First-principles data

- MgHg4S5 in P3m1, -3% uniaxial strain along [1-100]: r²SCAN lattice parameter a 4.089 Å, lattice parameter c 34.09 Å, mass density 6.494 g/cm3, nearest-neighbor distance averaged over all atoms 2.530 Å, shortest Mg–neighbor distance in the first coordination shell 2.442 Å, longest center-to-vertex distance in the Mg coordination polyhedron 2.496 Å
- ZnGaAlS$_{4}$ in I$\bar{4}$, -2.4% biaxial strain parallel to (001): r²SCAN lattice parameter a 5.175 Å, lattice parameter c 10.62 Å, mass density 3.390 g/cm3, nearest-neighbor distance averaged over all atoms 2.266 Å, shortest Zn–neighbor distance in the first coordination shell 2.324 Å, longest center-to-vertex distance in the Zn coordination polyhedron 2.324 Å
- Ni$_{2}$Te in Cmcm: rVV10 lattice parameter a 3.675 Å, unit cell dimension b 15.98 Å, lattice parameter c 3.713 Å, mass density 7.461 g/cm3, nearest-neighbor distance averaged over all atoms 2.513 Å
- Ti$_{2}$Rh$_{4}$Ni$_{2}$B in I4/mmm, -1% uniaxial deformation along [110]: r²SCAN lattice parameter a 5.530 Å, lattice parameter c 7.400 Å, mass density 9.329 g/cm3, nearest-neighbor distance averaged over all atoms 2.133 Å, shortest Ti–neighbor distance in the first coordination shell 2.682 Å, longest center-to-vertex distance in the Ti coordination polyhedron 2.766 Å
- AgNCO in Cmcm, at 8 GPa: HSE06+D3 lattice parameter a 3.154 Å, unit cell dimension b 11.11 Å, lattice parameter c 5.661 Å, mass density 5.018 g/cm3, nearest-neighbor distance averaged over all atoms 1.426 Å
- C24H20Si in P-421c, +1% biaxial strain in the (110) plane: HSE06+D3 lattice parameter a 11.38 Å, lattice parameter c 6.843 Å, mass density 1.260 g/cm3, nearest-neighbor distance averaged over all atoms 1.129 Å, shortest H–neighbor distance in the first coordination shell 1.082 Å, longest center-to-vertex distance in the H coordination polyhedron 1.085 Å; vs measured: unstrained C24H20Si (P-421c): a = 11.448, c = 7.064 Å (293 K, diffraction)
- InSiS$_{3}$ in P$\bar{3}$1m, +2% uniaxial deformation along [1$\bar{1}$00]: HSE06+D3 lattice parameter a 6.273 Å, lattice parameter c 6.692 Å, mass density 3.528 g/cm3, nearest-neighbor distance averaged over all atoms 2.234 Å, shortest Si–neighbor distance in the first coordination shell 2.126 Å, longest center-to-vertex distance in the Si coordination polyhedron 2.243 Å
- CeLi$_{2}$In in P4/mmm: r²SCAN lattice parameter a 3.028 Å, lattice parameter c 9.178 Å, mass density 5.306 g/cm3, nearest-neighbor distance averaged over all atoms 2.912 Å, shortest In–neighbor distance in the first coordination shell 2.874 Å, longest center-to-vertex distance in the In coordination polyhedron 3.028 Å